Calculated properties

Calculations on Sn2Ge5Si [I-42m] (-1% biaxial strain in the (001) plane) with GFN1-xTB (tight binding) yield a mean atomic volume of 25.5 A^3/atom.
Calculations on BiGa2N3 [Imm2] with DFT (PBEsol) (remark: without LO-TO splitting) yield a highest-frequency Γ mode without LO–TO splitting of 660 cm^-1.
Calculations on AuBiBr4 [Cmmm] with r2SCAN+D3(BJ) yield a m_e* of 0.32 mₑ.
With DFT (LDA), we obtain for Sr2ZrTiO6 [Fm-3m] a static relative permittivity of 326.9.
Calculations on W2SSe3 [P-6m2] with r2SCAN+rVV10 (remark: doubtful: it includes the strain energy of another functional's geometry) yield an E − E(P3m1 ordering) of 0.744 meV/atom.
With r2SCAN+rVV10, we obtain for MoReS4 [P-6m2] (at 1 GPa) a theoretical band gap of 0.00 eV.
With PBE+D3(BJ), we obtain for GaAl5P6 [P3m1] a theoretical band gap of 1.53 eV.
With rigid-ion Morse (force field), we obtain for BaSrTi2O6 [Fm-3m] (+1.5% biaxial strain in the (001) plane) a strain energy of 3.836 meV/atom and a half-trace of the in-plane stress tensor (compression negative) of 3.216 GPa.
Calculations on cubic CaF2 (+0.5% uniaxial strain along [001]) with MACE-MPA-0 (machine-learned potential) (remark: without LO-TO splitting) yield a highest-frequency Γ mode without LO–TO splitting of 289 cm^-1. When unstrained CaF2 (fluorite, Fm-3m) is measured, the highest zone-centre phonon is 320 cm⁻¹ (Raman spectroscopy).
With DFT (PBE), we obtain for Sr2NbZrO6 [P4/mmm] (at 2 GPa) a D(E) averaged from about 0.2 eV below to about 0.2 eV above E_F of 0.212 states/eV per atom.
With SevenNet-0 (machine-learned potential), we obtain for ScGaAl2O6 [R3] a mean atomic volume of 9.7 A^3/atom.
With SCAN, we obtain for orthorhombic GeSe (remark: doubtful: it includes the strain energy of another functional's geometry) a heat of formation of -0.18 eV atom⁻¹. In the lab, it shows a formation enthalpy of -50.3 kJ/mol, or -0.26066 eV/atom (298.15 K).
Calculations on Ag3NbS4 [P-43m] with AM05+U yield a m_h* (harmonic average over directions) of 0.735 mₑ, a Hill shear modulus of 15.11 GPa, a VRH-averaged elastic modulus E of 38.48 GPa, an elastic stiffness constant C11 of 63.61 GPa and an elastic stiffness constant C12 of 10.59 GPa.
With r2SCAN+SOC, we obtain for MoW2N3 [I4/mmm] (at 6 GPa) a D(E) averaged from about 0.2 eV below to about 0.2 eV above E_F of 0.300 states/eV per atom.
Calculations on a two-dimensional crystal of PbBi2Se4 (+3% uniaxial strain in its plane, at right angles to a shortest lattice vector) with PW91 yield a m_h* (harmonic average over directions) of 0.717 mₑ.
With DFT (r2SCAN), we obtain for YInO3 [R32] an elastic stiffness constant C33 of 202.8 GPa, an elastic stiffness constant C44 of 64.33 GPa, a Hill-averaged Poisson ratio of 0.326, a longitudinal sound speed in the polycrystalline material of 6.356 km s⁻¹, a speed of sound (shear waves, polycrystal) of 3.232 km s⁻¹ and an elastic Debye temperature θ_D of 450.6 K.
With DFT (r2SCAN), we obtain for CaMgSi2O6 diopside (-2% biaxial strain in the (001) plane) a theoretical band gap of 6.30 eV.
Calculations on Li3PS2Se2 [Fmm2] (-1.5% uniaxial strain along [001]) with DFT (PBEsol) yield a m_h* (harmonic average over directions) of 1.370 mₑ.
Calculations on Pb4Bi2O9 [P-3m1] (on the lattice of Pb4Nb2O9) with DFT (PBE) yield a D(E) averaged from about 0.4 eV below to about 0.4 eV above E_F of 0.108 states/eV per atom.
With WC, we obtain for CsLaCl4 [R-3m] (remark: without LO-TO splitting) a highest-frequency Γ mode without LO–TO splitting of 247 cm^-1.
Calculations on Hf3Ru3As2P [P-6] (-1.5% biaxial strain in the (11-20) plane) with DFT (PBEsol) yield a unit-cell edge length c of 3.806 Å, a theoretical density of 12.34 g/cm3, an average nearest-neighbor distance of 2.516 Å, a minimum first-shell coordination distance d_min of Hf of 2.654 Å, a largest Hf–ligand distance in the first coordination shell of 3.508 Å and a strain perpendicular to the (11-20) plane of 1.386 %.
With rigid-ion Morse (force field), we obtain for cubic SrTiO3 a mean atomic volume of 12.1 A^3/atom. When it is measured, the volume is 11.91 Å³/atom (diffraction).
With DFT (PBEsol), we obtain for Ag an elastic stiffness constant C44 of 53.14 GPa. When it is measured, the C44 is 46.1 GPa (single crystal).
Calculations on RuCoNiSi6 [Imm2] with DFT (LDA) (remark: doubtful: it includes the strain energy of another functional's geometry) yield a heat of formation of -0.47 eV atom⁻¹.
With SCAN, we obtain for In5AlP6 [P-4m2] a heat of formation of -0.39 eV atom⁻¹.
With hybrid DFT (HSE06), we obtain for Zn2In2S5 [P-3m1] (on the lattice of Zn2Ga2S5) a theoretical direct band gap of 1.057 eV. When unstrained Zn2In2S5 (IIIa, R3m) is measured, the band gap is 2.65 eV (77 K, direct, E perpendicular to c, reflection).
With DFT (PBE), we obtain for TaNbP2 [Imm2] (-2% biaxial strain in the (001) plane) a mean atomic volume of 15.6 A^3/atom.
With WC, we obtain for ZrTiSi2 [Pmm2] (at 15 GPa) a D(E) averaged from about 0.2 eV below to about 0.2 eV above E_F of 0.493 states/eV per atom and an average v_F of 5.088 10⁵ m/s.
Calculations on MgNiO2 [P-3m1] with DFT (PBE) yield a mean atomic volume of 9.4 A^3/atom.
Calculations on α-quartz SiO2 (+0.5% biaxial strain in the (0001) plane) with non-SCC DFTB (tight binding) yield a mean atomic volume of 12.4 A^3/atom. Measurements on unstrained SiO2 (P3221) find a volume of 12.55 Å³/atom (diffraction).
Calculations on NbWS4 [P-6m2] with vdW-DF yield a D(E) averaged from about 0.2 eV below to about 0.2 eV above E_F of 0.483 states/eV per atom.
Calculations on Nb3MoCo8 [P-4m2] (at 12 GPa) with DFT (r2SCAN) (remark: doubtful: a missing or small moment may come from starting with too little spin, or none) yield a mean atomic volume of 11.7 A^3/atom.